Relaxed structures from a DFT study of F on Te's site in Sb2Te3 (R-3m)

They can include metastable forms and reference structures, such as a clean host or a free molecule. Learned potentials proposed many of the starting structures, and made any amorphous part.

A periodic cell (FSb20Te29, charge -1), relaxed in r2SCAN+rVV10 with forces of up to 0.11 eV/Å left:
50
Lattice="10.7161 -3.7122 0 -4.2864 2.4748 -10.3073 0 14.8487 0" pbc="T T T"
Te 4.353 2.386 -10.286
Te -2.175 6.12 -10.276
Te 2.13 6.18 -10.297
Te 6.436 6.198 -10.285
Te 4.326 9.972 -10.284
Te 2.162 13.639 -10.302
Te -2.17 13.713 -10.278
Te -0.04 2.476 -10.223
Sb 6.532 0.663 -8.382
Sb 2.204 8.671 -8.356
Sb -0.06 12.478 -8.352
Sb 2.068 1.223 -8.307
Sb 4.379 4.831 -8.299
Sb 0.064 4.983 -8.326
Sb -2.2 8.572 -8.331
Sb 6.445 8.658 -8.338
Sb -2.487 16.461 -8.301
Sb 4.324 12.404 -8.178
Te 4.285 7.444 -6.656
Te -2.159 11.144 -6.662
Te 2.145 11.145 -6.669
Te 2.164 3.736 -6.612
Te 6.408 3.715 -6.624
Te 0.013 7.462 -6.639
Te 6.389 11.176 -6.562
Te -0.032 14.875 -6.64
Te 4.33 0.032 -6.534
Te -2.119 3.821 -6.465
Te 8.568 9.86 -3.778
Te 2.223 13.555 -3.801
Te 0.037 2.483 -3.73
Te 0.009 9.937 -3.661
Te 6.511 -1.302 -3.618
Te 4.287 2.405 -3.603
Te 8.56 2.506 -3.575
Te 2.144 6.224 -3.616
Te 6.411 6.178 -3.625
Te 4.308 9.912 -3.617
Sb 0.021 12.415 -2.175
Sb 8.64 -2.531 -2.052
Sb 1.996 1.114 -2.047
Sb 6.424 1.209 -1.852
Sb 4.223 4.9 -1.909
Sb -0.02 4.953 -1.912
Sb 8.53 5.013 -1.902
Sb 6.401 8.639 -1.923
Sb 2.171 8.694 -1.869
Sb 4.309 12.358 -1.886
F 0.151 14.916 -1.263
Te 4.292 7.444 -0.006
